SnGeSe4 [C2, monoclinic], under uniaxial strain of -3% in the [100] direction
functional: r2SCANh
volume: 30 Å³/atom

LaAgMg4In [P4/mmm, tetragonal]
functional: DFT-HSE06
volume: 25 Å³/atom

Al2In2PAsSb2 [Fmm2, orthorhombic], under uniaxial strain of -1% in the [100] direction
functional: DFT-PBEsol
volume: 28 Å³/atom

IrPdCuAl [F-43m], -0.5% uniaxial strain along [110]
functional: DFT-r2SCAN
volume: 13 Å³/atom

La4Al2O [I4/mmm, tetragonal]
functional: DFT-HSE06
volume: 29 Å³/atom

SnGeSi [C2/m, monoclinic]
functional: DFT (LDA)
volume: 24 Å³/atom

Ba2TiTaO6 [Fm-3m, cubic]
functional: DFT-r2SCAN
volume: 13 Å³/atom

NaScAg2Cl6 [R3, rhombohedral], +1.5% biaxial strain parallel to (0001)
functional: DFT-r2SCAN
volume: 24 Å³/atom

CSi5 [I-4m2, tetragonal]
functional: DFT-r2SCAN
volume: 16 Å³/atom

AlBiSe [P21/m, monoclinic], under uniaxial strain of -1.2% in the [010] direction
functional: rVV10
volume: 31 Å³/atom

CsLiOsO4 [I-4, tetragonal]
functional: MACE-MPA-0 (machine-learned potential)
volume: 21 Å³/atom

LuCuNO [P4/mmm, tetragonal]
functional: DFT-PBEsol
volume: 11 Å³/atom

NaICl2 [C2/c], +2% biaxial strain in the (001) plane
functional: DFT-PBEsol
volume: 31 Å³/atom

Hg5Se4Te [R3m, rhombohedral]
functional: DFT-PBEsol
volume: 30 Å³/atom

Mg2CdZn3O6 [P3m1, trigonal], -1.6% biaxial strain parallel to (10-10)
functional: DFT-PBEsol
volume: 10 Å³/atom

MgNa2SnS4 [I-4]
functional: DFT-PBEsol
remark: doubtful: it relaxed to a cell whose proportions differ from the given one's by over 8%
volume: 25 Å³/atom

TiNb2Sb [P42/mmc, tetragonal]
functional: MACE-MPA-0 (machine-learned potential)
volume: 18 Å³/atom

Ga7NAs6 [R3m, rhombohedral]
functional: DFT-r2SCAN
volume: 21 Å³/atom

InGaAl4P2Sb4 [Cm, monoclinic]
functional: DFT-r2SCAN
volume: 27 Å³/atom

Hf3ZrC4 [Pm-3m]
functional: DFT-PBEsol
volume: 12 Å³/atom

ScGa2AlN4 [P3m1, trigonal], -4.5% biaxial strain parallel to (0001)
functional: OFR2
volume: 11 Å³/atom

Nb3Ru [P4/mmm]
functional: DFT-PBEsol
volume: 16 Å³/atom

Mg3Er [Fm-3m, cubic]
functional: DFT-HSE06
remark: doubtful
volume: 24 Å³/atom

AuZn2Ge [P63/mmc, hexagonal]
functional: OFR2
volume: 17 Å³/atom

Mg4PAsI2 [P2/m, monoclinic]
functional: PET-MAD-S 1.6+D3(BJ) (machine-learned potential)
volume: 24 Å³/atom

Ta2Pd [Fmmm]
functional: DFT-PBEsol
volume: 16 Å³/atom

K3RbGe2As4 [Cm, monoclinic], under uniaxial strain of -1% in the [100] direction
functional: DFT-r2SCAN
volume: 31 Å³/atom

vacancy-ordered double perovskite rubidium hexachlorotitanate
functional: DFT-HSE06
volume: 29 Å³/atom
measured: volume 27.13 Å³/atom (diffraction)

TiPtHg [P4/nmm, tetragonal]
functional: DFT-HSE06
volume: 18 Å³/atom

Sn5S2SeTe2 [C2/m]
functional: HISS
volume: 28 Å³/atom

Cd3ZnSe4 [I-42m, tetragonal]
functional: DFT (LDA)
volume: 26 Å³/atom

Pd2Si (palladium silicide) [P-62m, hexagonal]
functional: BEEF-vdW
volume: 15 Å³/atom
measured: volume 13.94 Å³/atom (diffraction)